First-principles data

Task: estimate the r2SCAN result for Hg<sub>3</sub>ZnSe<sub>4</sub> (mercury zinc selenide) in I-42m (remark: without LO-TO splitting).
Answer: highest phonon wavenumber at q = 0 (without LO–TO splitting) 201 cm-1

Q: What does PET-OMat-S+D3(BJ) (machine-learned potential) give for Be<sub>4</sub>Zn<sub>4</sub>S<sub>7</sub>Se in P3m1 (remark: without LO-TO splitting)?
A: The highest phonon wavenumber at q = 0 (without LO–TO splitting) is 633 cm-1.

Q: What does HISS give for the Cu-Ni-Sn compound CuNiSn<sub>4</sub> in R-3m (remark: without LO-TO splitting)?
A: The highest phonon wavenumber at q = 0 (without LO–TO splitting) is 165 cm-1.

Q: What does PBEsol give for ScTiNO<sub>2</sub> in I2<sub>1</sub>2<sub>1</sub>2<sub>1</sub> (remark: without LO-TO splitting)?
A: The highest phonon wavenumber at q = 0 (without LO–TO splitting) is 864 cm-1.

Q: What does HSE06 give for Sr2MnSnO6 in I4/m (remark: without LO-TO splitting)?
A: The highest phonon wavenumber at q = 0 (without LO–TO splitting) is 801 cm-1.

Task: estimate the PET-OMat-S (machine-learned potential) result for NaAgGe<sub>2</sub>H<sub>6</sub> in Pm (remark: without LO-TO splitting).
Answer: highest phonon wavenumber at q = 0 (without LO–TO splitting) 1851 cm-1

Task: estimate the PET-OMAD-S (machine-learned potential) result for CaRu<sub>2</sub>BGe<sub>2</sub> in P4/mmm (remark: without LO-TO splitting).
Answer: highest phonon wavenumber at q = 0 (without LO–TO splitting) 593 cm-1

Task: estimate the SevenNet-l3i5 (machine-learned potential) result for Al4NP2Sb in P-4m2 (remark: without LO-TO splitting).
Answer: highest phonon wavenumber at q = 0 (without LO–TO splitting) 474 cm-1

Task: estimate the PET-MAD-S 1.6 (machine-learned potential) result for CuGe<sub>2</sub>As<sub>3</sub> in Cc (on the lattice of CuSn2As3) (remark: without LO-TO splitting).
Answer: highest phonon wavenumber at q = 0 (without LO–TO splitting) 232 cm-1

Task: estimate the PBEsol result for Ta3W2Nb in Cmm2 (remark: without LO-TO splitting).
Answer: highest phonon wavenumber at q = 0 (without LO–TO splitting) 200 cm-1

Task: estimate the PBEsol result for the Ni-Pd-Ga compound Ni<sub>3</sub>PdGa<sub>8</sub> in Pm-3m (remark: without LO-TO splitting).
Answer: highest phonon wavenumber at q = 0 (without LO–TO splitting) 239 cm-1

Task: estimate the r2SCAN result for chalcopyrite ZnGeAs2 in I-42d (remark: without LO-TO splitting).
Answer: highest phonon wavenumber at q = 0 (without LO–TO splitting) 272 cm-1
In the lab, it shows a highest zone-centre phonon of 276 cm⁻¹ (room-temperature micro-Raman).

Task: estimate the PBEsol result for the Sr-Cd-In compound Sr<sub>2</sub>CdIn<sub>3</sub> in Cm (remark: without LO-TO splitting).
Answer: highest phonon wavenumber at q = 0 (without LO–TO splitting) 147 cm-1

Q: What does PBEsol give for the Y-Pd-Ag compound YPd<sub>4</sub>Ag in F-43m (remark: without LO-TO splitting)?
A: The highest phonon wavenumber at q = 0 (without LO–TO splitting) is 308 cm-1.

Q: What does PBEsol give for K2LuGaO4 in P2/m (remark: without LO-TO splitting)?
A: The highest phonon wavenumber at q = 0 (without LO–TO splitting) is 546 cm-1.

Task: estimate the PBEsol result for LaBiO<sub>2</sub>Se in P2<sub>1</sub>/m (+1.5% uniaxial strain along [001]) (remark: without LO-TO splitting).
Answer: highest phonon wavenumber at q = 0 (without LO–TO splitting) 433 cm-1

Q: What does PET-OMat-S (machine-learned potential) give for Ga<sub>2</sub>Al<sub>2</sub>BAs<sub>5</sub> in R3m (remark: without LO-TO splitting)?
A: The highest phonon wavenumber at q = 0 (without LO–TO splitting) is 617 cm-1.

Q: What does PBEsol give for the Zr-Ir compound ZrIr<sub>7</sub> in Fm-3m (remark: without LO-TO splitting)?
A: The highest phonon wavenumber at q = 0 (without LO–TO splitting) is 225 cm-1.

Task: estimate the r2SCAN result for MgPt2In in I4/mmm (-3% biaxial strain in the (001) plane) (remark: without LO-TO splitting).
Answer: highest phonon wavenumber at q = 0 (without LO–TO splitting) 308 cm-1

Q: What does PET-OMat-S (machine-learned potential) give for ScCuNiSn in F-43m (remark: without LO-TO splitting)?
A: The highest phonon wavenumber at q = 0 (without LO–TO splitting) is 232 cm-1.

Q: What does PBEsol give for InCuAsO<sub>4</sub> in I-4 (remark: without LO-TO splitting)?
A: The highest phonon wavenumber at q = 0 (without LO–TO splitting) is 711 cm-1.

Q: What does r2SCAN give for Mg<sub>3</sub>Cd<sub>3</sub>Se<sub>5</sub>Te in P3m1 (remark: without LO-TO splitting)?
A: The highest phonon wavenumber at q = 0 (without LO–TO splitting) is 313 cm-1.

Q: What does PBEsol give for hexagonal CrSi<sub>2</sub> (remark: without LO-TO splitting)?
A: The highest phonon wavenumber at q = 0 (without LO–TO splitting) is 483 cm-1.
In the lab, CrSi2 (P6222) shows a highest zone-centre phonon of 456 cm⁻¹ (single crystal, 295 K, circularly polarised Raman).

Task: estimate the rev-vdW-DF2 result for MgAl2S4 in R-3m (remark: without LO-TO splitting).
Answer: highest phonon wavenumber at q = 0 (without LO–TO splitting) 576 cm-1

Q: What does HSE06 give for the Pd-Pb compound Pd<sub>5</sub>Pb in R32 (remark: without LO-TO splitting)?
A: The highest phonon wavenumber at q = 0 (without LO–TO splitting) is 188 cm-1.

Task: estimate the PBEsol result for the W-Mo-Mn compound WMo<sub>2</sub>Mn in F-43m (remark: without LO-TO splitting).
Answer: highest phonon wavenumber at q = 0 (without LO–TO splitting) 248 cm-1

Task: estimate the HSE06 result for YSn in Cmcm (remark: without LO-TO splitting).
Answer: highest phonon wavenumber at q = 0 (without LO–TO splitting) 179 cm-1

Q: What does PBEsol give for LaPdGa<sub>2</sub>Si (lanthanum palladium gallium silicide) in Imm2 (remark: without LO-TO splitting)?
A: The highest phonon wavenumber at q = 0 (without LO–TO splitting) is 334 cm-1.

Q: What does r2SCAN give for Ra<sub>2</sub>MgF<sub>6</sub> (radium magnesium fluoride) in I4/mmm (on the lattice of Ba2MgF6) (remark: without LO-TO splitting)?
A: The highest phonon wavenumber at q = 0 (without LO–TO splitting) is 578 cm-1.

Task: estimate the PET-OMat-S (machine-learned potential) result for AuGaSe<sub>2</sub> (gold gallium selenide) in R-3m (remark: without LO-TO splitting).
Answer: highest phonon wavenumber at q = 0 (without LO–TO splitting) 250 cm-1

Q: What does PBEsol give for CuAlO2 in Pna21 (remark: without LO-TO splitting)?
A: The highest phonon wavenumber at q = 0 (without LO–TO splitting) is 798 cm-1.
Measurements on CuAlO2 (rhombohedral delafossite, R-3m) find a highest zone-centre phonon of 767.2 cm⁻¹ (Raman spectroscopy).

Task: estimate the HSE06 result for MnRh<sub>2</sub>Si (manganese rhodium silicide) in Fm-3m (remark: without LO-TO splitting).
Answer: highest phonon wavenumber at q = 0 (without LO–TO splitting) 278 cm-1